Computed values

compound & symmetry & case & method & remark & result & measured \\
\hline
Zr3GaN & Cmcm & - & r2SCAN & - & lattice parameter a 3.398 Å; b-axis length 11.41 Å; lattice constant c 8.850 Å; density ρ 6.915 g/cm^3; mean nearest-neighbour (NN) spacing 2.384 Å; average bond length from N to its 6 closest atoms 2.278 Å & - \\
CaCoAuSiGe & Imm2 & 1 + 1 superlattice & HSEsol & doubtful & cell volume per atom 18 A^3/atom & - \\
Ba2MgCu3P4 & P-4m2 & - & PET-OMAD-S (machine-learned potential) & - & compression modulus 74 GPa & - \\
Rh2BiSbS2 & P2_1 & superlattice period 2 + 2 & PBEsol & - & electron effective mass m* 0.34 m0 & - \\
Fe3Si & Pm-3n & - & PBEsol+DMFT & - & maximum dynamically screened moment of a d shell in the paramagnetic state 1.175 Bohr magnetons; max. d-shell μ_inst 2.046 Bohr magnetons; quasiparticle mass enhancement 1/Z 2.745 & - \\
InB2 & P6/mmm & - & PBEsol+SOC & - & density of states within about 0.4 eV of the Fermi energy 0.266 states/eV per atom & - \\
ordered ZnSi0.5Ge0.5PSb & P1 & superlattice period 1 + 1 & MACE-MPA-0 (machine-learned potential) & - & shear modulus (VRH average) 27.97 GPa; E_Hill 73.18 GPa; Γ-point frequency of the computational cell's topmost phonon branch 399.2 cm⁻¹; ν_VRH 0.308; speed of sound (longitudinal, polycrystalline) 4.644 km s⁻¹; polycrystalline shear wave velocity 2.446 km s⁻¹ & - \\
A15 Mo3Ga & Pm-3n & - & PBEsol & - & cell volume per atom 15 A^3/atom & volume 15.06 Å³/atom (65 K, diffraction) \\
CoPtNi & P-6m2 & - & r2SCAN & - & magnetic moment 1.1 μB per atom & - \\
ordered K0.5Rb0.5GdSeS & Pm & superlattice period 2 + 2 & PBEsol & - & harmonic average of the effective mass of holes over crystal directions 0.421 m0; shear modulus (VRH average) 25.06 GPa; E_Hill 62.35 GPa; largest atomic spin magnetic moment 6.929 Bohr magnetons; ν_VRH 0.244; speed of sound (longitudinal, polycrystalline) 3.885 km s⁻¹ & - \\
WVS4 & Cmm2 & - & r2SCAN+D3(BJ) & - & heat of formation -1.0 eV/atom & - \\
La2CoPdGe4Si2 & P4mm & superlattice period 2 + 2 & HISS+SOC & - & calculated electronic band gap 0.0 eV & - \\
Ca2Co2SnSi & P4mm & 1 + 1 superlattice & PBEsol & - & heat of formation -0.4 eV/atom & - \\
ZrSnSi2O8 & I-4 & 1 + 1 superlattice & MACE-MPA-0+D3(BJ) (machine-learned potential) & - & ΘD (elastic) 607.0 K & - \\
Co2HfSiGe & P4/mmm & superlattice period 2 + 2 & BEEF-vdW & - & density of states within about 0.4 eV of the Fermi energy 0.644 states/eV per atom & - \\
marcasite-type ruthenium dinitride & - & - & PET-OMat-S (machine-learned potential) & - & cell volume per atom 9 A^3/atom & - \\
ordered Cs0.5Rb0.5CuS0.5Se0.5 & Amm2 & superlattice period 1 + 1 & HSE06 & - & harmonic average of the effective mass of holes over crystal directions 0.686 m0 & - \\
CrWMn2O8 & C2/m & superlattice period 2 + 2 & HSE06 & - & largest atomic spin magnetic moment 4.572 Bohr magnetons & - \\
BaCuSi2 & Cmcm & - & r2SCAN & - & cell volume per atom 21 A^3/atom & - \\
ordered TiTa0.5Nb0.5 & Pmm2 & superlattice period 1 + 1 & HISS & - & density of states within about 0.4 eV of the Fermi energy 0.945 states/eV per atom & - \\
HfZrCdC & Amm2 & superlattice period 1 + 1 & PET-OMat-S (machine-learned potential) & - & ΘD (elastic) 350.1 K & - \\
Ag2Sb2TeSe & P21/c & 2 + 2 superlattice & MS-PBEl & - & density of states within about 0.4 eV of the Fermi energy 0.106 states/eV per atom & - \\
FeIr4ZnGa2 & P4/mmm & - & vdW-DF2 & - & magnetic moment 0.5 μB per atom & - \\
Ta6AgAu & P4/mmm & superlattice period 2 + 2 & PBEsol & - & cell volume per atom 17 A^3/atom & - \\